Computed values

formula; symmetry; case; method; remark; V/N [Å^3/atom]; measured
AuCuGa2O4; P-6m2; -; LAK; -; 12.0; -
Zr2WNi; P4/mmm; -; HSEsol; -; 17.1; -
AlGaP2Te6Se2; P1; -; r2SCAN; -; 32.3; -
intermetallic IrCu; Pm-3m; -; HSE12; -; 12.8; -
Cu4ZrS4; I-42m; -1.6% biaxial strain in the (110) plane; r2SCAN; -; 18.0; -
lithium calcium nitride (LiCaN); P42/mmc; -; r2SCAN+rVV10; -; 15.3; -
intermetallic ScNb3; P63/mmc; -; HSE06; -; 19.8; -
LuCuOTe; P4/nmm; -; SevenNet-0 (machine-learned potential); -; 18.2; -
Mg2Zn2SeTe3; R3m; +1% [11-20] uniaxial strain; HSE06; -; 29.7; -
Na2InSbIBr5; P1; -; r2SCAN; -; 34.7; -
intermetallic NbPd4; I4/m; -; HSE06; -; 15.2; -
VP; P-6m2; -; MS2; -; 13.3; VP (P63/mmc): volume = 13.62 Å³/atom (diffraction)
Sc4HfTiIr6; C2/m; +1% biaxial strain in the (100) plane; HSEsol; -; 16.2; -
intermetallic MoCuAl; P4/nmm; -; r2SCAN; -; 14.0; -
intermetallic W2CoRu5; I4/mmm; -; HSE06; -; 13.5; -
ZnCoCa2O2Se2; P3m1; -; SevenNet-0 (machine-learned potential); not the ground state; 19.3; -
CaIrRuGe2; I-4m2; -; HISS; -; 17.7; -
zirconium tantalum niobium germanide (Zr2TaNbGe2); P-4m2; -; revTPSS; -; 18.4; -
intermetallic TaRh3; P63/mmc; -; HSE06; -; 14.2; TaRh3 (Pm-3m): volume = 14.38 Å³/atom (diffraction)
ordered Hf0.5Zr1.5Pt; P4mm; -; HSE06; -; 19.7; -
intermetallic Sn7Pb; P-43m; -; revTPSS; -; 36.1; -
Al5P2As3; I-4m2; -; r2SCAN+D4; -; 21.7; -
CaLa2SnO6; R3; -; MACE-MPA-0 (machine-learned potential); -; 15.2; -
rubidium lead hydride (RbPbH2); C2; -; r2SCAN+SOC; -; 30.0; -
GaHg2CuTe3S; Cm; -; r2SCAN+SOC; -; 28.6; -
intermetallic BaMgAl; I4/mmm; -1% [110] uniaxial strain; HSEsol; -; 31.0; -
RuAsO4; I41md; -; HSE06; -; 9.9; -
SiGe4C; P3m1; -; HISS; -; 18.3; -
XeCl2; I4/mmm; -; SevenNet-0+D3(BJ) (machine-learned potential); doubtful: it relaxed to a cell whose proportions differ from the given one's by over 8%; 42.0; -
Cd5Se4Te; C2/m; -; PBEsol; -; 23.4; -
aluminum telluride (AlTe); R-3m; initial symmetry R-3m; rev-vdW-DF2; -; 31.4; -
InAlGaP3; Cc; -; optB88-vdW; -; 22.7; -